MoVAs4 (Cm), P substitutional on As (next to 3 As, 2 Mo and 1 V), 1 out of 24 by r2SCAN+rVV10+SOC → DOS within ~0.4 eV of EF 0.424 states/eV per atom
PdTa2Se6 (C2/m), Hf substitutional on Ta, 1 out of 6 by rev-vdW-DF2 → energy of substitution -0.97 eV
Zr3Si5C8 (P3m1), Ge substitutional on C (site 5 of 8), 1 out of 24 by r2SCAN meta-GGA → calculated widest DOS gap near the Fermi level EF 0.787 eV, calculated E_LUMO − E_HOMO 0.787 eV
SrZnGa (Imm2), (100) surface, 6.9 Å film by DFT (PBEsol) → surface formation energy 0.91 J/m2
CoTa2 (I4/mcm), Na substitutional on Ta, 1 out of 16 by r2SCAN+SOC (remark: doubtful: it includes the strain energy of another functional's geometry) → energy of substitution 3.88 eV
copper germanide (P6_3/mmc), Li substitutional on Cu, 1 out of 18 by DFT (PBEsol) → DOS within ~0.4 eV of EF 0.270 states/eV per atom
CoIr2Ti4 (R-3m) by HSE06 hybrid DFT → calculated E_gap 0.00 eV
orthorhombic copper germanate, N substitutional on O (3-fold site), 1 out of 18 by HSE06+D3(BJ) (remark: not the ground state) → calculated widest DOS gap near the Fermi level EF 2.122 eV, calculated E_LUMO − E_HOMO 2.122 eV, total magnetization of the cell 7 μ_B, maximum site-projected spin moment 0.778 μ_B; vs experimental value: undoped CuGeO3 (Pmma): optical gap 3.5 eV (roughly, at an unstated temperature, from the absorption edge)
Zr3N2 (R-3c), neutral Zr interstitial, 30-atom simulation cell by DFT (PBEsol) → DOS within ~0.4 eV of EF 0.483 states/eV per atom
Sn6AuPd8 (R-3), Zn substitutional on Pd (12-fold site), 1 out of 16 by DFT (PBEsol) → energy of substitution -0.26 eV
Au6Pd2Hf(001) (C2/m), 12.3 Å slab by r2SCAN meta-GGA → avg. NN distance rNN 2.820 Å, film thickness measured between the outermost atomic centers 10.32 Å, shortest nearest-neighbor distance 2.763 Å
Hf4P5 (I4/m) by DFT (PBEsol) → calculated E_gap 0.00 eV